Ni4In3Al3 (P2/m), -2.4% uniaxial strain along [100] / MACE-MPA-0 (machine-learned potential) / average volume per atom: 15.8 A^3/atom
B2 RuAl (Pm-3m) / PBEsol / average volume per atom: 13.2 A^3/atom; vs experimental value: volume = 13.39 Å³/atom (diffraction)
GePdV (P4/nmm, #129) / r²SCAN / average volume per atom: 14.9 A^3/atom
ordered GaP<sub>0.5</sub>As<sub>0.5</sub> (P3m1, #156), under biaxial strain of +0.8% in the (0001) plane / MACE-MPA-0+D3(BJ) (machine-learned potential) (remark: without LO-TO splitting) / highest optical phonon frequency at Γ: 335 1/cm